tetragonal CaNiCN (P4/nmm), substitutional oxygen impurity at the nitrogen site (ON), 1 in 8 by r2SCAN meta-GGA → unit cell dimension a 3.437 Å, c 7.407 Å, avg. dopant–NN distance 1.462 Å, relative change in volume per atom -0.487 %
KCl3 (P-1), (001) surface, 15.2 Å film by r2SCAN meta-GGA → EA 4.57 eV
Mo3Ir (Pm-3n), Li substituting for Ir, 1 in 8 by r2SCAN meta-GGA (remark: doubtful) → substitution energy 1.50 eV
AgAl7 (P4/mmm), neutral Al vacancy (site 4 of 4), 32-atom cell, Al-rich by PET-MAD-S 1.6 (machine-learned potential) → E_form 0.69 eV
monoclinic NaC2O2 (P21/c), substitutional nitrogen impurity at the oxygen site (NO) (4-fold site), 12.5% N by PBEsol+D3 → total spin moment m_s of the cell 1 Bohr magnetons, largest atomic spin magnetic moment 0.541 Bohr magnetons
orthorhombic Sr3InAlSi2 (Imm2) by DFT (PBEsol) → minimum optical phonon frequency ω_min at the Γ point (imaginary modes negative) 70.78 1/cm
rhombohedral SrCaNiZn (R3m), (11-20)-oriented surface, 4.2 Å film by HSE06 hybrid DFT → work function φ 2.63 eV
tetragonal LaCoIn5 (P4/mmm), substitutional zirconium impurity at the lanthanum site (ZrLa), 1 in 4 by r2SCAN meta-GGA → N(E) within ~0.4 eV of E_F 0.431 states/eV per atom
cubic AuSnSb (F-43m), neutral copper interstitial (Cu_i), 24-atom cell, from the pure elements by SCAN+rVV10 (remark: doubtful: it includes the strain energy of another functional's geometry) → E_form 0.96 eV
tetragonal ordered ZnS0.2Se0.8 (I-4), substitutional iodine impurity at the selenium site (ISe), 1 in 16 by PET-OMAD-S (machine-learned potential) → substitution energy 0.81 eV
rhombohedral Sr3Cr2O8 (R-3m), neutral vacancy on the strontium sublattice (VSr) (10-fold site), 26-atom cell by DFT (PBEsol) → N(E) within ~0.4 eV of E_F 0.445 states/eV per atom, spin polarization P close to the Fermi level 54.20 %, total spin moment m_s of the cell 1.997 Bohr magnetons, largest atomic spin magnetic moment 0.754 Bohr magnetons
Ti2In5 (P4/mbm), (100) surface, 14.9 Å film by HSE06 hybrid DFT → calculated energy gap 0.00 eV; vs experiment: bulk Ti2In5 (P4/mbm): band gap = 0 eV (metallic, no gap)
monoclinic Zr4GaGe7 (C2) by DFT-LDA → N(E) within ~0.4 eV of E_F 0.244 states/eV per atom
Sc4RhAu2Ag (R-3m), (11-20) surface, 11.8 Å film by DFT-LDA (remark: doubtful: it includes the strain energy of another functional's geometry) → specific surface energy 1.54 J/m^2
orthorhombic BaCo2S3 (Cmcm), substitutional selenium impurity at the sulfur site (SeS) (4-fold site), 1 in 12 by r2SCAN meta-GGA → unit cell dimension a 8.909 Å, unit-cell parameter b 11.40 Å, c 5.213 Å, avg. dopant–NN distance (4 neighbors) 2.431 Å, relative change in volume per atom 1.527 %
rutile-type iridium dioxide, substitutional lithium impurity at the iridium site (LiIr), 1 in 8 by r2SCAN+SOC (remark: doubtful: it includes the strain energy of another functional's geometry) → substitution energy -1.04 eV
Ca2CuFeO3S (P4/nmm) by r2SCAN meta-GGA → N(E) within ~0.4 eV of E_F 0.134 states/eV per atom, spin polarization P close to the Fermi level -55.96 %, largest atomic spin magnetic moment 3.753 Bohr magnetons; vs experiment: Ca2CuFeO3S (P-42m): ordered moment = 3.78 μB (for Fe, 8 K, neutron powder diffraction)
Sc3Zr2N4 (R-3m), (10-11) surface, 11.0 Å film by HISS → calculated energy gap 0.00 eV
tetragonal Sc2HfIn (P4/mmm), (1 1 0)-oriented surface, 4.6 Å film by HSE03+SOC (remark: doubtful: it includes the strain energy of another functional's geometry) → specific surface energy 1.19 J/m^2
cubic copper(I) nitride (Pm-3m), substitutional cobalt impurity at the copper site (CoCu), 1 in 24 by r2SCAN meta-GGA → total spin moment m_s of the cell 2 Bohr magnetons, largest atomic spin magnetic moment 1.724 Bohr magnetons
cubic Na3NbSe4 (I-43m), (0 0 1)-oriented surface, 11.0 Å film by DFT (PBEsol) → valence band maximum below the vacuum level 5.75 eV
tetragonal TmFe2Si2 (I4/mmm) by MACE-MPA-0 (machine-learned potential) → ΔE_f -0.68 eV per atom
orthorhombic Pd5CuIn2 (Pbam), neutral nitrogen interstitial (N_i), 32-atom cell by r2SCAN+SOC → N(E) within ~0.4 eV of E_F 0.323 states/eV per atom
WMo2Se3Te3, sheet by HSE06 hybrid DFT → unit cell dimension a 3.396 Å, unit-cell parameter b 17.58 Å, thickness excluding van der Waals radii 3.782 Å